Compound	Symmetry	Case	Functional	Remark	Result	experiment
In2Ga2N3Sb	Pm	-	HISS	-	electronic density of states near the Fermi level (within about 0.4 eV) 0.081 states/eV per atom	-
TiMoN2	Pnnm, no. 58	-	GGA-PBEsol	-	K0 336 GPa	-
GaNbO4	Pnc2, no. 30	-	optPBE-vdW	-	calculated VBM–CBM gap 3.03 eV	-
hcp Au	-	-	r²SCAN	-	c-axis resistivity–mean free path product 8.936 10⁻¹⁶ Ω m²	-
FeGe2	P42/mnm, no. 136	-	HSE	-	calculated VBM–CBM gap 0.64 eV	FeGe2 (I4/mcm): band gap = 0 eV (metallic, no gap)
ordered HgSn0.5Si0.5As2	I-4, no. 82	+1% (001) biaxial strain	GGA-PBEsol	-	cell volume per atom 26.1 Å³ per atom	-
Pt5Ge	P-1, no. 2	-	PET-OMAD-S (machine-learned potential)	-	cell volume per atom 15.0 Å³ per atom	-
GaBNAs	P-6m2, no. 187	under biaxial strain of +1% in the (0001) plane, other dimensions fixed	HSE06+D3(BJ)	-	calculated Eg^dir 0.642 eV	-
TiPtS2Se2	P-3m1, no. 164	-	HSE06+D3(BJ)	-	E_f -0.91 eV per atom	-
ordered Mg1.5Hg0.5MnS3	P3m1, no. 156	-	PBEsol+SOC	not the ground state	largest local magnetic moment (spin contribution) 4.330 μ_B; maximum absolute site-resolved orbital moment m_orb 0.002 μ_B	-
Ag2B2TeSe3	C2	-	GGA-PBEsol	-	electron effective mass m* 0.27 m_e	-
ordered Hf0.5Zr0.5STe	Cm, no. 8	+2% (100) biaxial strain	HSE06+D3(BJ)	-	calculated Eg^dir 0.840 eV; strain energy 7.368 meV per atom; mean biaxial stress (tension positive) 2.336 GPa	-